First-principles data

We ran mTASK on TiPbP2O8 (C2/m, monoclinic) and found that its calculated energy band gap is 3.73 eV.
We ran DFT (r2SCAN) on Al2ScYN4 (R3m, rhombohedral) and found that its calculated energy band gap is 0.58 eV.
When Al2InAs3 (Cc, monoclinic) is calculated with hybrid DFT (HSE06), the calculated energy band gap is 2.03 eV.
We ran r2SCAN0 on C5BCl2MnO5 (Fdd2, orthorhombic) (P = 3 GPa) and found that its calculated energy band gap is 5.96 eV.
We ran DFT (r2SCAN) on Ni3CoSi8 (Cmmm, orthorhombic) (+0.75% isotropic strain within the (010) plane) and found that its calculated energy band gap is 0.00 eV.
When SnHgCu2SeS2Te (Cm, monoclinic) is calculated with hybrid DFT (HSE06) (remark: doubtful), the calculated energy band gap is 0.50 eV.
When SnLu2O (P4/nmm, tetragonal) ([110] axis strained uniaxially by +4.5%) is calculated with r2SCAN-L, the calculated energy band gap is 0.00 eV.
When α-Al2SrO4 (-0.5% isotropic strain within the (010) plane) is calculated with TM, the calculated energy band gap is 4.17 eV. Experimentally, unstrained Al2SrO4 (P21) has an optical gap of 6.5 eV (onset of fundamental absorption in VUV spectra).
When ordered InAs0.2Sb0.8 (R-3m, rhombohedral) is calculated with rSCAN, the calculated energy band gap is 0.00 eV.
We ran DD-r2SCANH on Sr4BiBr5 (C2/m) and found that its calculated energy band gap is 2.70 eV.
We ran DFT-LDA on HfPbLa2O6 (R3, rhombohedral) (in the La2PbTiO6 lattice) and found that its calculated energy band gap is 3.09 eV.
When Tl2GeSe3 (P-1, triclinic) (-0.75% isotropic strain within the (001) plane) is calculated with DFT (PBEsol), the calculated energy band gap is 0.78 eV. Measurements on unstrained Tl2GeSe3 (triclinic, P-1) find a band gap of 1.7 eV.